Computed values

We ran PET-OMat-S (machine-learned potential) on KBiO<sub>2</sub> [R-3m, no. 166] (at 5 GPa) and found that its cell volume per atom is 16.9 Å^3/atom. As measured, KBiO2 (C2/c) at ambient pressure has a volume of 18.92 Å³/atom (diffraction).
When a two-dimensional (2D) nanosheet of GaSbSTe<sub>2</sub> is calculated with HSE03 (remark: doubtful), the conduction band minimum below the vacuum level is 5.23 eV.
When a two-dimensional (2D) nanosheet of Sn<sub>2</sub>GeS<sub>6</sub> is calculated with PBEsol, the VBM depth below vacuum is 6.60 eV.
We ran rSCAN on B1 PbTe and found that its cell volume per atom is 34.8 Å^3/atom. Experiment gives it a volume of 33.36 Å³/atom (120 K, diffraction).
We ran PBE on Hf3ZrS4Se4 [P3m1] (+1.6% biaxial strain in the (0001) plane) and found that its effective mass of electrons is 0.59 m_e.
We ran LDA (VWN) on MnCo [P4/mmm, no. 123] (-1% biaxial strain in the (110) plane) and found that its total magnetic moment per atom is 0.25 μ_B/atom.
We ran PBE on ordered Li<sub>3</sub>SCl<sub>0.5</sub>I<sub>0.5</sub> [P4/mmm, no. 123] and found that its cell volume per atom is 20.3 Å^3/atom.
When Sn2S2SeTe [P3m1] (+2% biaxial strain in the (0001) plane) is calculated with PBE+D3, the DOS within ~0.2 eV of E<sub>F</sub> is 0.223 states/eV per atom, the strain-induced change in total energy is 6.197 meV/atom and the mean in-plane normal stress in the tension-positive convention is 1.839 GPa.
When ordered Ta<sub>0.25</sub>Nb<sub>0.75</sub>N [R-3m, no. 166] is calculated with PBE, the DOS within ~0.2 eV of E<sub>F</sub> is 0.442 states/eV per atom.
When ordered BeTe<sub>0.5</sub>S<sub>0.5</sub> [P-4m2, no. 115] is calculated with AM05, the hole effective mass (harmonic mean over directions) is 0.319 m_e, the Hill-averaged shear modulus G<sub>H</sub> is 51.72 GPa, the Young's modulus E in the Hill approximation is 126.9 GPa, the elastic constant C<sub>11</sub> is 156.7 GPa and the elastic constant C<sub>12</sub> is 24.94 GPa.
When ZrHf3O8 [C222] (+2% biaxial strain in the (010) plane) is calculated with PBEsol, the cell volume per atom is 14.1 Å^3/atom.
When Ga2AlSb3 [I-4m2] is calculated with MACE-MPA-0 (machine-learned potential), the bulk modulus is 50 GPa.
When WC-type MoP (+2% biaxial strain in the (0001) plane) is calculated with PBE, the perpendicular strain ε<sub>⊥</sub> along the (0001) normal is -1.188 %.
When InAlBi2 [R3m] (+1.6% biaxial strain in the (0001) plane) is calculated with PBEsol, the perpendicular strain ε<sub>⊥</sub> along the (0001) normal is -1.066 %.
We ran RPBE on rock-salt ZrC [Fm-3m, no. 225] and found that its cell volume per atom is 13.2 Å^3/atom. As measured, it has a volume of 12.98 Å³/atom (298 K, diffraction).
When Ga<sub>2</sub>NP [P3m1, no. 156] is calculated with HSEsol, the theoretical energy band gap is 0.00 eV.
When Sb3As [R-3m] (-1.5% biaxial strain in the (0001) plane) is calculated with PET-OMAD-S (machine-learned potential), the cell volume per atom is 27.4 Å^3/atom.
We ran PBE0@PBE on CaMgTe<sub>4</sub> [P2<sub>1</sub>/c, no. 14] and found that its theoretical E<sub>g</sub> (direct) is 2.864 eV.
When ferroelectric LiNbO<sub>3</sub> [R3c, no. 161] is calculated with PBEsol (remark: doubtful), the effective mass of electrons is 1.42 m_e.
When RbGaTe<sub>2</sub> [P6<sub>3</sub>/mmc, no. 194] is calculated with PBEsol (remark: doubtful), the DOS within ~0.2 eV of E<sub>F</sub> is 0.215 states/eV per atom.
We ran PET-OMat-S (machine-learned potential) on ordered BaZr<sub>0.5</sub>Ti<sub>0.5</sub>O<sub>3</sub> [P4/mmm, no. 123] (-3% biaxial strain in the (001) plane) and found that its strain-induced change in total energy is 27.41 meV/atom and its mean in-plane normal stress in the tension-positive convention is -10.96 GPa.
When ZnSiN2 [P3m1] (+2% uniaxial strain along [0001]) is calculated with PBE, the effective mass of electrons is 0.20 m_e.
When CuGaSi<sub>2</sub>O<sub>6</sub> [C2/c, no. 15] (on the lattice of CuAlSi2O6) is calculated with PBE (remark: doubtful), the hole effective mass (harmonic mean over directions) is 5.429 m_e.
We ran PBEsol on ordered ScGa<sub>0.5</sub>Al<sub>0.5</sub>O<sub>3</sub> [P-6m2, no. 187] and found that its formation enthalpy is -3.06 eV per atom.
When ordered Zr<sub>0.5</sub>Ti<sub>0.5</sub>Ge [Amm2, no. 38] is calculated with PET-MAD-S 1.6 (machine-learned potential), the formation enthalpy is -0.53 eV per atom.
We ran PET-OMat-S (machine-learned potential) on Co<sub>2</sub>Ni [P-3m1, no. 164] and found that its formation enthalpy is 0.01 eV per atom.
We ran PET-OMat-S (machine-learned potential) on WRu3 [Pmmm] and found that its cell volume per atom is 14.4 Å^3/atom.
We ran PBEsol on ordered Ba<sub>0.5</sub>Sr<sub>0.5</sub>ZrO<sub>3</sub> [Fm-3m, no. 225] and found that its Poisson's ratio (Hill) is 0.253, its longitudinal sound speed in the polycrystalline material is 7.114 km/s, its S-wave velocity of the polycrystalline material is 4.093 km/s and its elastic-constant Debye temperature T<sub>D</sub> is 555.8 K.
When PdCoOSe [R3m] (+1.5% uniaxial strain along [0001]) is calculated with WC, the DOS within ~0.2 eV of E<sub>F</sub> is 0.746 states/eV per atom and the mean Fermi speed is 1.940 10⁵ m/s.
When cubic perovskite KMgF<sub>3</sub> [Pm-3m, no. 221] (+3.6% biaxial strain in the (001) plane, other dimensions held) is calculated with PET-OMAD-S (machine-learned potential), the strain-induced change in total energy is 16.16 meV/atom and the mean in-plane normal stress in the tension-positive convention is 5.138 GPa.
We ran vdW-DF on ScCu<sub>3</sub>Se<sub>3</sub> [R-3, no. 148] (at 15 GPa) and found that its effective mass of electrons is 0.81 m_e.
When rhombohedral Ba<sub>2</sub>BiTaO<sub>6</sub> (+1.6% biaxial strain in the (0001) plane) is calculated with PBEsol, the mean in-plane normal stress in the tension-positive convention is 3.676 GPa.